Crystal; Space group; Case; Theory; Calculated band gap Eg [eV]; experiment
Ta2NbN3; P-6m2; -; r2SCAN; 0.00; -
rhombohedral Al4C3; R-3m; -; HSE06; 2.19; band gap 2.3 eV (single crystal, optical absorption)
2H-aluminum nitride; -; +3% [11̄00] uniaxial strain; HSE06@PBE; 5.28; unstrained AlN (wurtzite, P63mc): band gap 6.2 eV (300 K, direct)
LaAs (lanthanum arsenide); Fm3̄m, No. 225; in the unit cell of LaP; LDA; 0.00; -
L12 Pd₃Ti; Pm3̄m, No. 221; -; PBEsol; 0.00; -
rhombohedral germanium telluride; -; -; r2SCAN; 0.60; optical gap 0.8 eV (crystalline, approximate absorption edge, probably Burstein-shifted above the true gap)
LiGaO2; I41/amd; -; HSE06@PBE; 5.07; LiGaO2 (orthorhombic, Pna21): band gap 5.6 eV
AgAl₃; Cmmm, No. 65; in the unit cell of CuAl₃; PBE; 0.00; -